Calculated properties

With GGA-PBEsol, we obtain for orthorhombic Ba2PbV6O18 (C222) a mean clamped-ion dielectric constant of 4.135 and a long-wavelength index of refraction (isotropic average) of 2.034.
With HSE, we obtain for tetragonal YCo2SiSb (I4mm) (remark: doubtful) a V/N of 17.7 Å³ per atom.
With BEEF-vdW, we obtain for MnP-type NiSi (Pnma) a calculated bandgap of 0.00 eV. As measured, it has a band gap of 0 eV (a metal, no gap).
Calculations on orthorhombic Sr2P (Pnnm) with BLYP yield a V/N of 40.6 Å³ per atom.
Calculations on 3R-NbSe2 (R3m) (-1.5% uniaxial strain along [11-20]) with DFT-LDA yield a calculated bandgap of 0.00 eV. In experiments on unstrained NbSe2 (P63/mmc), the band gap is 0 eV (a metal, no gap).
With LDA (VWN), we obtain for Mo2CrS2Se4 (P3m1) (-3% biaxial strain in the (0001) plane) (remark: not the ground state; doubtful: the gap is so narrow that the bands may be crossed or inverted) a calculated E_g^dir of 0.071 eV.
With PET-OMAD-S (machine-learned potential), we obtain for tetragonal V4WC4 (I4/m) a shear modulus (VRH average) of 130.3 GPa, a VRH-averaged elastic modulus E of 334.9 GPa, an elastic constant C11 of 462.4 GPa, an elastic constant C12 of 149.0 GPa, an elastic constant C13 of 143.8 GPa and an elastic constant C33 of 545.6 GPa.
Calculations on tetragonal SrPbP (P4/nmm) (at a pressure of 3 GPa) with HSE yield a lowest ω_opt(Γ) (< 0 if imaginary) of 42.07 1/cm.
Calculations on rhombohedral KHCl2 (R-3m) (same cell size and shape as TlHCl2) with WC yield a calculated E_g^dir of 5.511 eV.
Calculations on FrAgF5 (C2/m) (-1% biaxial strain in the (010) plane) with r²SCAN yield a lowest ω_opt(Γ) (< 0 if imaginary) of 54.93 1/cm.
Calculations on HfCu (Pmma) with PET-OMAD-S (machine-learned potential) (remark: doubtful) yield a formation energy from the elements of -0.11 eV atom⁻¹.
With HSE, we obtain for CdPtAl5 (P4/mmm) (remark: doubtful: it includes the strain energy of another functional's geometry) a formation energy from the elements of -0.28 eV atom⁻¹.
With SevenNet-l3i5 (machine-learned potential), we obtain for trigonal CdSiTeO6 (P312) a shear modulus (VRH average) of 53.66 GPa, a VRH-averaged elastic modulus E of 140.0 GPa, an elastic constant C11 of 278.6 GPa, an elastic constant C12 of 126.7 GPa, an elastic constant C13 of 57.48 GPa and an elastic constant C33 of 135.4 GPa.
Calculations on monoclinic CsKWO2F4 (Cm) ((001) in-plane biaxial strain of +3%, no out-of-plane cell relaxation) with GGA-PBEsol (remark: without LO-TO splitting) yield a highest phonon wavenumber at q = 0 (without LO–TO splitting) of 863 1/cm.
With r²SCAN, we obtain for orthorhombic ordered Nb3Mo0.5W1.5 (Amm2) a lowest ω_opt(Γ) (< 0 if imaginary) of 85.23 1/cm.
Calculations on rhombohedral MgAcSnBr (R-3m) with r2SCAN+D3(BJ) yield a directionally averaged hole effective mass (harmonic mean) of 0.482 m_e.
With GGA-PBEsol, we obtain for orthorhombic In4AlP4Sb (Imm2) (-0.75% [010] uniaxial strain) a lowest ω_opt(Γ) (< 0 if imaginary) of 34.02 1/cm.
Calculations on tetragonal LaAu2In2 (I4/mmm) with PET-OMat-S (machine-learned potential) yield an elastic constant C44 of 21.17 GPa, a ν (Hill average) of 0.419, a v_L (polycrystal) of 3.003 km s⁻¹, a polycrystalline transverse sound velocity of 1.124 km s⁻¹ and a Θ_D (elastic) of 130.6 K.
With DFT-LDA, we obtain for tetragonal Mo2RuRh3Si2 (I4mm) (-2.4% [110] uniaxial strain) an electronic density of states near the Fermi level (within about 0.2 eV) of 0.444 states/eV per atom.
With HSE, we obtain for orthorhombic FeAl (Cmcm) a lowest ω_opt(Γ) (< 0 if imaginary) of 107.1 1/cm.
With GGA-PBEsol, we obtain for tetragonal MgPb2S2Se (I4/mmm) (remark: doubtful) a mean clamped-ion dielectric constant of 12.77 and a long-wavelength index of refraction (isotropic average) of 3.573.
With PET-MAD-S 1.6 (machine-learned potential), we obtain for monoclinic BaGeS2 (Pm) a formation energy from the elements of -1.41 eV atom⁻¹.
Calculations on CuPt (P4/mmm) with r2SCAN+rVV10 yield a V/N of 13.4 Å³ per atom.
Calculations on Ba2TlNbO6 (I4/m) with SevenNet-0 (machine-learned potential) yield a shear modulus (VRH average) of 34.05 GPa, a VRH-averaged elastic modulus E of 93.12 GPa, an elastic constant C11 of 178.5 GPa, an elastic constant C12 of 73.89 GPa, an elastic constant C13 of 94.64 GPa and an elastic constant C33 of 169.8 GPa.